DFT results

Q: What does DFT-r2SCAN give for Cd substituting for Mg in MgSc2CSn (P2/m) (1 in 6)?
A: The DOS within ~0.4 eV of EF is 0.177 states/eV per atom.

Q: What does DFT-r2SCAN give for a neutral Ir antisite on the Ti site in Ti2Ir9Ni (P4/mmm) (48-atom cell)?
A: The DOS within ~0.4 eV of EF is 0.899 states/eV per atom.

Task: estimate the DFT-PBEsol result for Hg substituting for Ga (next to 1 Se and 3 Te) in Ga2SeTe2 (Cm) (1 in 12).
Answer: DOS within ~0.4 eV of EF 0.128 states/eV per atom

Q: What does DFT-r2SCAN give for TiAu3Zn3 (R-3)?
A: The DOS within ~0.4 eV of EF is 0.385 states/eV per atom, the spin polarisation of the electronic states near the Fermi level is 22.10 % and the maximum local spin moment is 0.885 μ_B.

Task: estimate the MVS result for L21 Co2FeAl.
Answer: DOS within ~0.4 eV of EF 0.493 states/eV per atom, spin polarisation of the electronic states near the Fermi level -30.47 % and maximum local spin moment 2.983 μ_B
In experiments on CoFe0.5Al0.5 (Pm-3m), the ordered moment is 2.68 μB (film, 10 nm, for Fe, 300 K, XMCD sum rules).

Task: estimate the DFT-PBEsol result for a S substitutional on C in V2GaC MAX phase (1 in 8).
Answer: DOS within ~0.4 eV of EF 0.611 states/eV per atom

Task: estimate the DFT-PBEsol result for Ru at a substitutional site in Al (I4/mmm) (1.56% Ru).
Answer: DOS within ~0.4 eV of EF 0.385 states/eV per atom

Task: estimate the DFT-r2SCAN result for a Cr substitutional on Sn in L12 Pt3Sn (1 in 8).
Answer: DOS within ~0.4 eV of EF 0.486 states/eV per atom, spin polarisation of the electronic states near the Fermi level 21.73 %, total spin moment per cell 3.605 μ_B and maximum local spin moment 3.393 μ_B